DFT-r2SCAN gives hexagonal Ti₂MoCu₆ in P6/mmm a mass per unit volume of 8.226 g/cm^3, a ⟨d_NN⟩ of 2.456 angstrom, a unit-cell edge length a of 7.291 angstrom, a c lattice constant of 2.512 angstrom and an average of the 14 shortest interatomic distances from the Mo site of 2.701 angstrom.
r2SCAN+D3(BJ) predicts that orthorhombic BrF₅ in Cmc2₁ (pressure: 4.5 GPa) has a maximum distance from F to its first-shell neighbors of 1.839 angstrom and a relative volume change of -16.00 %.
DFT-HSE06 predicts that rhombohedral CdB₂SiO₆ in R3̄ has a theoretical band gap of 6.16 eV.
DFT (LDA) gives rhombohedral Ga₄BP₄Sb in R3m (pressure: 12 GPa) a cell volume per atom of 17.4 Å³/atom.
DFT-r2SCAN gives monoclinic MnCo₃Ga₂ in P2/m a unit-cell edge length a of 4.015 angstrom, a length of lattice vector b of 2.904 angstrom, a c lattice constant of 6.343 angstrom, a mass per unit volume of 8.785 g/cm^3, a ⟨d_NN⟩ of 2.452 angstrom and an average distance from Mn to its 14 nearest neighbors of 2.638 angstrom.
vdW-DF-C09 predicts that rhombohedral LaFeO3 in R-3c (-1.2% biaxial strain in the (0001) plane) has a mean density of states in a window of roughly ±0.2 eV centred on E_F of 0.647 states/eV per atom, a spin polarization near the Fermi level of -53.36 % and a largest single-site spin moment (m_max) of 2.898 Bohr magnetons. As measured, unstrained LaFeO3 (orthorhombic perovskite, Pnma) has an ordered moment of 4.6 μB (for Fe).
DFT-PBEsol gives AlB2-type BaGa₂ an electrical resistivity at 300 K of 117.1 uOhm cm.
DFT-PBEsol predicts that HfNi2P2 in I4/mmm (remark: without LO-TO splitting) has a highest-frequency Γ mode without LO–TO splitting of 479 cm⁻¹.
DFT-PBEsol gives tetragonal Ca₂OTe in P4/nmm a bulk modulus K of 57 GPa.
DFT-r2SCAN predicts that tetragonal Ca₃In₂O₆ in I4/mmm (pressure: 6 GPa) (remark: doubtful: two programs disagree under PBEsol) has a linear birefringence (e-ray index minus o-ray index) of -0.035.
DFT-HSE06 gives triclinic MgZnSi₂Sb₃P in P1 (+1.6% [001] uniaxial strain, lateral dimensions fixed) a theoretical direct band gap of 1.339 eV, an energy relative to the unstrained structure of 2.253 meV per atom and a uniaxial tensile stress (negative in compression) of 1.699 GPa.
DFT (LDA) predicts that RbK3Zn2As2H2 in Pm (-2.4% uniaxial strain along [001]) has a cell volume per atom of 24.0 Å³/atom.